Computed values

GaAl2N3 (space group Pmmn) was studied in MACE-MPA-0 (machine-learned potential), where its energy of formation equals -0.84 eV per atom.

Within EAM (force field), monoclinic TaMo5 intermetallic (space group P2/m) (-1.5% uniaxial strain along [010]) is found to have an energy relative to the unstrained cell of 3.315 meV/atom and a uniaxial stress, positive in tension of -4.414 GPa.

Within PET-OMAD-S (machine-learned potential), rock-salt InP (space group Fm-3m) is found to have a shear modulus (Hill average) of 37.85 GPa, a Young's modulus (Hill average) of 98.12 GPa, an energy relative to the zinc blende structure of 182.9 meV/atom, a Poisson's ratio (Hill average) of 0.296, a longitudinal speed of sound in a polycrystal of 4.689 km/s and a transverse speed of sound in a polycrystal of 2.523 km/s. When InP (F-43m) is measured, the shear modulus is 34.3 GPa (isotropic average of measured elastic constants), the Young's modulus is 89 GPa and the Poisson's ratio is 0.36. When InP (zincblende, F-43m) is measured, the longitudinal speed of sound is 5.13 km/s (300 K) and the transverse speed of sound is 3.103 km/s (300 K, one of two shear modes).

tetragonal N2 Sb1 Th2 (space group I4/mmm) (-2% biaxial strain in the (001) plane) was studied in DFT-PBEsol, where its density of states within about 0.2 eV of the Fermi level equals 0.189 states/eV per atom, its energy relative to the unstrained cell equals 10.72 meV/atom and its mean in-plane stress, positive in tension equals -3.994 GPa.

Within DFT-r2SCAN, RuCo2NiSi8 (space group R3m) is found to have a computed band gap of 0.00 eV.

tetragonal As1 Ce2 O2 (space group I4/mmm) was studied in revPBE, where its density of states within about 0.2 eV of the Fermi level equals 1.598 states/eV per atom, its spin polarisation near the Fermi level equals 96.71 % and its largest spin moment on one atom equals 0.502 μB.

Within AM05, rhombohedral C2 N3 Nb4 Zr1 (space group R-3m) (at 5 GPa) is found to have a computed band gap of 0.00 eV.

Within WC, trigonal Be1 Cd1 Cl1 N1 (space group P3m1) is found to have an energy of formation of -0.39 eV per atom.

Within SevenNet-0 (machine-learned potential), cubic C5 Ge3 (space group P-43m) is found to have a volume of 10.2 Å³ per atom.

Na3ScF2Cl4 (space group I4/mmm) was studied in DFT-PBE, where its energy of formation equals -2.30 eV per atom.

monoclinic Bi4 I1 O4 P1 (space group C2/m) was studied in PBE+D3(BJ), where its computed band gap equals 0.46 eV.

Within PET-OMat-S (machine-learned potential), monoclinic zirconium titanium nickel silicide Zr2TiNiSi4 (space group Pm) (-3% uniaxial strain along [010], other dimensions held) is found to have an energy relative to the unstrained cell of 10.64 meV/atom and a uniaxial stress, positive in tension of -7.643 GPa.

body-centered cubic V was studied in SCAN, where its density of states within about 0.2 eV of the Fermi level equals 1.700 states/eV per atom and its mean Fermi velocity equals 4.109 10⁵ m/s.

Within rev-vdW-DF2, rhombohedral lead tin sulfide PbSnS3 (space group R3m) (+1.6% biaxial strain in the (0001) plane) is found to have a computed band gap of 0.00 eV. When unstrained PbSnS3 (orthorhombic, Pnma) is measured, the band gap is 1.05 eV.

Within PET-OMat-S (machine-learned potential), Cd3Hg2S2Te3 (space group Cm) (-3% biaxial strain in the (001) plane) is found to have a volume of 31.5 Å³ per atom.

tetragonal zinc tin oxide ZnSn3O4 (space group P4mm) (at 1 GPa) was studied in DFT (LDA), where its hole mass (harmonic mean over directions) equals 0.923 m_e.

rhombohedral TiMg intermetallic (space group R-3m) was studied in DFT (LDA), where its density of states within about 0.2 eV of the Fermi level equals 0.690 states/eV per atom.

Within DFT-PBE, Na3BiO4 (space group Cmmm) (-2.4% biaxial strain in the (001) plane) (remark: doubtful: the result may have an error that comes from the set-up or the analysis; without LO-TO splitting) is found to have a top optical phonon of 537 cm⁻¹.

orthorhombic tantalum oxide Ta2O5 (space group Cmmm) was studied in CHGNet 0.3.0 (machine-learned potential), where its lowest optical phonon at the zone centre (negative if imaginary) equals -51.63 cm⁻¹.

pre-perovskite PbTiO3 (space group I4/m) (-2.25% biaxial strain in the (110) plane, other dimensions held) was studied in MACE-MPA-0 (machine-learned potential), where its energy relative to the unstrained cell equals 8.091 meV/atom and its mean in-plane stress, positive in tension equals -3.938 GPa.

A sheet of Cl1 La1 O1 was studied in PET-MAD-S 1.6+D3(BJ) (machine-learned potential), where its mean in-plane Young's modulus of the sheet equals 91.23 N/m.

Within DFT-PBE, monoclinic hafnium tungsten oxide HfW3O8 (space group C2/m) is found to have a bulk modulus of 259 GPa.

Within DFT-PBE, monoclinic nickel zinc oxide NiZnO2 (space group Cm) is found to have a net moment of 0.00 μB per atom.

TaNbC2 (space group R-3m) (+3% biaxial strain in the (0001) plane) was studied in DFT-PBE, where its lattice constant a equals 3.262 Å, its lattice constant c equals 15.21 Å, its density equals 10.58 g/cm³, its mean distance to the nearest neighbour equals 2.265 Å, its shortest distance from Ta to its first shell of neighbours equals 2.259 Å and its longest distance from Ta to its first shell of neighbours equals 2.259 Å.